Computed values

a learned potential, harmonic, on a structure that the potential relaxed and DFT didn't predicts that CuNaKCsSi<sub>4</sub> (space group Ama2, no. 40) has a lowest zone-center optical phonon frequency (MLIP, imaginary shown as negative) of 41 cm⁻¹, a maximum phonon frequency at Γ from a machine-learned interatomic potential (no NAC) of 484 cm⁻¹, a lowest vibrational wavenumber among modes that double the unit cell (machine-learned force field, negative when imaginary) of 22 cm⁻¹, an imaginary soft-mode frequency from an ML potential (most negative value, 0 if none) of 0 cm⁻¹, an upper limit of the phonon spectrum predicted by an ML potential of 486 cm⁻¹ and a ⟨ω<sub>ph</sub>⟩ (ML potential) of 179 cm⁻¹.
a learned potential, harmonic, on a structure that the potential relaxed and DFT didn't gives LiPd2H2 (space group I4/mmm) (element: Pd) a lowest zone-center optical phonon frequency (MLIP, imaginary shown as negative) of 67 cm⁻¹, a maximum phonon frequency at Γ from a machine-learned interatomic potential (no NAC) of 827 cm⁻¹, a lowest vibrational wavenumber among modes that double the unit cell (machine-learned force field, negative when imaginary) of 39 cm⁻¹, an imaginary soft-mode frequency from an ML potential (most negative value, 0 if none) of 0 cm⁻¹, an upper limit of the phonon spectrum predicted by an ML potential of 863 cm⁻¹ and a ⟨ω<sub>ph</sub>⟩ (ML potential) of 393 cm⁻¹.
PET-MAD, harmonic (on a structure that the potential relaxed and DFT didn't) predicts that CuBa (space group P6<sub>3</sub>/mmc, no. 194) (element: Ba) has a lowest zone-center optical phonon frequency (MLIP, imaginary shown as negative) of 14 cm⁻¹, a maximum phonon frequency at Γ from a machine-learned interatomic potential (no NAC) of 137 cm⁻¹, a lowest vibrational wavenumber among modes that double the unit cell (machine-learned force field, negative when imaginary) of 9 cm⁻¹, an imaginary soft-mode frequency from an ML potential (most negative value, 0 if none) of 0 cm⁻¹, an upper limit of the phonon spectrum predicted by an ML potential of 147 cm⁻¹ and a ⟨ω<sub>ph</sub>⟩ (ML potential) of 88 cm⁻¹.
Experiment gives YPO4 (I41/amd) a highest zone-centre phonon of 1058 cm⁻¹ (Raman). a learned potential, harmonic, on a structure that the potential relaxed and DFT didn't gives xenotime YPO<sub>4</sub> (element: Y) a lowest zone-center optical phonon frequency (MLIP, imaginary shown as negative) of 116 cm⁻¹, a maximum phonon frequency at Γ from a machine-learned interatomic potential (no NAC) of 1081 cm⁻¹, a lowest vibrational wavenumber among modes that double the unit cell (machine-learned force field, negative when imaginary) of 71 cm⁻¹, an imaginary soft-mode frequency from an ML potential (most negative value, 0 if none) of 0 cm⁻¹, an upper limit of the phonon spectrum predicted by an ML potential of 1221 cm⁻¹ and a ⟨ω<sub>ph</sub>⟩ (ML potential) of 497 cm⁻¹.